Computed values

r2SCAN predicts that MgSi5 (P21/m) has a formation energy from the elements of 0.02 eV/atom.
r²SCAN+U gives LaCrO3 (lanthanum chromium oxide) (Imma) a formation energy from the elements of -3.20 eV/atom. Measurements on LaCrO3 (Pnma) find a formation enthalpy of -1536 kJ/mol (298.15 K, from solid-state cell emf measured at 875-1175 K).
r²SCAN+rVV10 gives Be3Bi2P4 (beryllium bismuth phosphide) (P-3m1) a formation energy from the elements of 0.04 eV/atom.
r2SCAN gives Hf4NiB (hafnium nickel boride) (Pc) a formation energy from the elements of -0.36 eV/atom.
r2SCAN predicts that B12CuLa4Mn3Si4 (C222) has a formation energy from the elements of -0.60 eV/atom.
r2SCAN predicts that Ba3O4 (I4/mmm) has a formation energy from the elements of -2.44 eV/atom.
r2SCAN predicts that YAg3 (I4/mmm) (no spin) has a formation energy from the elements of -0.21 eV/atom.
r²SCAN+rVV10 gives PbSnSe3 (lead tin selenide) (P2_1/m) a formation energy from the elements of -0.47 eV/atom.
r2SCAN predicts that GaZr2MoN5 (gallium zirconium molybdenum nitride) (P1) (no spin) has a formation energy from the elements of -1.18 eV/atom.
r2SCAN predicts that Co21Ga2B6 (cobalt gallium boride) (Fm-3m) has a formation energy from the elements of -0.11 eV/atom.
r2SCAN gives Fe2La3N7Nb2P2Sr2 (I4/mmm) a formation energy from the elements of -1.27 eV/atom.
r2SCAN predicts that GdIn2O4 (gadolinium indium oxide) (P2_1/m) has a formation energy from the elements of -2.38 eV/atom.
r2SCAN gives intermetallic Ag3Al (Pmma) (no spin) a formation energy from the elements of -0.02 eV/atom.
r2SCAN predicts that AlCTi2 MAX phase has a formation energy from the elements of -0.79 eV/atom.
r2SCAN predicts that NiPtSi2 (nickel platinum silicide) (P2_1/m) has a formation energy from the elements of -0.59 eV/atom.
r²SCAN+U+rVV10 gives MnCrF7 (manganese chromium fluoride) (C2) a formation energy from the elements of -2.71 eV/atom.